Calculated properties

Task: estimate the r2SCAN result for LaCrAl11 (C2/m).
Answer: volume per atom 17.3 A^3/atom

Task: estimate the r²SCAN+rVV10 result for MgTe2 (magnesium ditelluride) (Pnnm).
Answer: volume per atom 30.0 A^3/atom
As measured, MgTe2 (Pa-3) has a volume of 28.89 Å³/atom (diffraction).